Simulation summary

| Compound | Space group | Case | Method | Remark | Highest phonon wavenumber at q = 0 (without LO–TO splitting) [cm⁻¹] | expt. |
|---|---|---|---|---|---|---|
| rhombohedral AlIn$_{4}$N$_{2}$Sb$_{3}$ | R3m | on the lattice of In4AlN2As3 | r2SCAN meta-GGA | without LO-TO splitting | 769 | - |
| trigonal ScLi$_{2}$NaP$_{2}$ | P$\bar{3}$m1 | - | r2SCAN meta-GGA | without LO-TO splitting | 493 | - |
| hexagonal PdLaSi | P$\bar{6}$m2 | -2.4% uniaxial strain along [1-100] | r2SCAN meta-GGA | without LO-TO splitting | 313 | - |
| Mg3Sc3Cu2 | P-62m | - | PET-OMat-S (machine-learned potential) | without LO-TO splitting | 287 | - |
| orthorhombic AuPtBa$_{2}$ | Amm2 | - | DFT (PBEsol) | without LO-TO splitting | 109 | - |
| orthorhombic MoNbSi$_{4}$C$_{6}$ | Pmm2 | - | MACE-MPA-0 (machine-learned potential) | without LO-TO splitting | 804 | - |
| orthorhombic ordered BaPdSi$_{0.5}$Ge$_{2.5}$ | Amm2 | +2.4% shear strain between [010] and [100] | DFT (PBEsol) | without LO-TO splitting | 286 | - |
| cubic Mn$_{7}$Co | Fm$\bar{3}$m | on the lattice of CoNi7 | HSE06 hybrid DFT | doubtful; without LO-TO splitting | 416 | - |
| Rb2KTcO4 | I-4 | at 10 GPa | DFT (PBEsol) | without LO-TO splitting | 838 | - |
| cubic Rh$_{7}$Ir | Fm$\bar{3}$m | - | DFT (PBEsol) | without LO-TO splitting | 246 | - |
| ilmenite-type NbLiO$_{3}$ | R$\bar{3}$ | +4.5% shear strain between [1-100] and [11-20] | HSE06 hybrid DFT | without LO-TO splitting | 812 | unstrained NbLiO3 (R-3): highest zone-centre phonon 738 cm⁻¹ (powder, Raman scattering) |
| TaNbMoP3 | R3 | - | r2SCAN meta-GGA | without LO-TO splitting | 391 | - |
| cubic PdLi$_{2}$H$_{6}$ | Fm$\bar{3}$m | - | DFT (PBEsol) | without LO-TO splitting | 1978 | - |
| tetragonal AlPd$_{2}$Ta | P4/mmm | - | HSE06 hybrid DFT | without LO-TO splitting | 290 | - |
| solid hydrogen peroxide (HO) | P41212 | +2.4% biaxial strain in the (110) plane, other dimensions held | HSE06+D3 | without LO-TO splitting | 3448 | - |
| orthorhombic AlGaCuTi | Pmmm | - | PET-OMAD-S (machine-learned potential) | without LO-TO splitting | 344 | - |